Q: What does r2SCAN meta-GGA give for Y2B3C2 (Cmmm)?
A: The K0 is 155 GPa.

Task: estimate the r2SCAN meta-GGA result for monoclinic Pt6Cu5In (#10).
Answer: K0 205 GPa

Q: What does r2SCAN meta-GGA give for the (211) surface of Zr4CN (Imma)?
A: The surface energy per unit area is 2.0 J/m^2.

Q: What does r²SCAN+rVV10 give for tetragonal PrCuGa3 (#107) (face: (1 0 0))?
A: The γ_(100) for the most stable termination is 1.10 J/m^2 and the electron work function ϕ of the (100) facet in its energetically favoured termination is 4.07 eV.

Task: estimate the r2SCAN meta-GGA result for rhombohedral DySiO (#166).
Answer: formation energy per atom -2.4 eV/atom

Q: What does r2SCAN meta-GGA give for orthorhombic RhGeTe (#61)?
A: The formation energy per atom is -0.5 eV/atom.

Q: What does r²SCANh give for triclinic Li3AuNb8O22 (#1)?
A: The computed energy band gap is 2.7 eV.

Task: estimate the r²SCAN+rVV10 result for rhombohedral Ba4CoO6 (#167).
Answer: density ρ 6.45 g/cm^3 and crystal binding energy relative to isolated atoms 5.24 eV/atom

Task: estimate the r2SCAN meta-GGA result for tetragonal Na2TiGeO5 (#129).
Answer: rigidity modulus 48 GPa and elastic modulus (E) 124 GPa

Q: What does HSE06 hybrid DFT give for Ba5Nb4O15 (P-3m1)?
A: The V/N is 14 Å³/atom.
Experimentally, it has a volume of 14.28 Å³/atom (298 K, diffraction).

Q: What does HSE06 hybrid DFT give for cubic MgZnSn (#216)?
A: The computed energy band gap is 0.0 eV.

Task: estimate the r²SCAN, with faces that a learned potential relaxed and DFT didn't result for NiOsO4 (Cmmm) (face: (3 1 1)).
Answer: E_form of a 5 nm particle from MLFF-relaxed slabs not re-relaxed in DFT -1.067 eV/atom

Q: What does HSE06 hybrid DFT give for beta-Si3N4 (P63/m)?
A: The formation energy per atom is -1.2 eV/atom.
Experiment gives Si3N4 (P63/m) a formation enthalpy of -828 kJ/mol (powder, 298.15 K, fluorine combustion calorimetry).

Task: estimate the r²SCANh result for La11In8Ga12HfO48 (F222).
Answer: formation energy per atom -2.7 eV/atom

Task: estimate the r²SCAN+U result for triclinic Sr12Co5SnSi12O42 (#1).
Answer: rigidity modulus 42 GPa and elastic modulus (E) 109 GPa

Task: estimate the r2SCAN meta-GGA result for orthorhombic Mo3MnB4 (#25).
Answer: formation energy per atom -0.5 eV/atom

Task: estimate the vdW-DF3-opt2 result for Y3C (P-3m1).
Answer: density ρ 4.66 g/cm^3 and DOS at the Fermi level 1.072 per eV per atom

Task: estimate the r²SCAN+rVV10 result for tetragonal SrZnBi2 (103) (#139).
Answer: vacuum work function 3.3 eV

Task: estimate the r2SCAN meta-GGA result for Fe14AlSi (P4/mmm).
Answer: largest atomic magnetic moment 2.94 Bohr magnetons, μ0M 2.24 T, unsigned degree of spin polarisation at EF 39 % and energy of the lowest non-ferromagnetic order relative to the ferromagnetic state 75 meV per magnetic atom

Q: What does r2SCAN meta-GGA give for monoclinic Sc4V23GaGe24 (001) (#5)?
A: The surface energy per unit area is 1.7 J/m^2.

Q: What does r2SCAN meta-GGA give for Hf3Co8Ga (R3m)?
A: The net spin moment is 0.8 μB per atom.

Q: What does r2SCAN meta-GGA give for Pb2HgO2(SO4) (P-1)?
A: The formation energy per atom is -1.3 eV/atom.

Task: estimate the a hydrogen-like model (on r²SCAN's band mass) result for phosphorus at the germanium position in cubic In4GeS4 (#205) (remark: a hydrogen-like estimate).
Answer: donor CTL below the CB minimum 0.02 eV and depth ΔE of the deepest defect level from the closer of Ec and Ev 0.02 eV

Q: What does r²SCAN+rVV10 give for hexagonal NaBeAs (0001) (#194)?
A: The surface energy per unit area is 0.7 J/m^2.

Q: What does r²SCAN+rVV10 give for hexagonal AgCuAl2O4 (#187)?
A: The net spin moment is 0.0 μB per atom.

Q: What does HSE06 hybrid DFT give for rhombohedral MgScAlO4 (#160)?
A: The computed direct band gap is 6.13 eV, the density ρ is 3.54 g/cm^3 and the formation energy ΔEcp relative to the most competing phases is 53 meV/atom.

Q: What does r2SCAN meta-GGA give for hexagonal NaPd3B (0001) (#191)?
A: The non-dissociative H2S adsorption energy with the r2SCAN functional is -0.73 eV.

Q: What does r2SCAN meta-GGA give for orthorhombic MgSeO4 (112) (#63)?
A: The surface energy per unit area is 0.6 J/m^2.

Task: estimate the r2SCAN meta-GGA result for tetragonal MgCdSi2Sb4 (#82).
Answer: density ρ 4.67 g/cm^3, formation energy ΔEcp relative to the most competing phases 78 meV/atom and crystal binding energy relative to isolated atoms 2.84 eV/atom

Task: estimate the r²SCAN+rVV10, against HSE06's band edges result for the nickel interstitial in monoclinic Sb2AsS2 (#12).
Answer: donor CTL below the CB minimum 0.44 eV and depth ΔE of the deepest defect level from the closer of Ec and Ev 0.20 eV

Task: estimate the HSEsol result for In15GaTe8Se16 (Cm).
Answer: computed energy band gap 2.2 eV

Task: estimate the r²SCAN+rVV10 result for trigonal KPr2Te3 (#164).
Answer: proportion of the equilibrium crystal habit covered by {0001} faces 8.3 %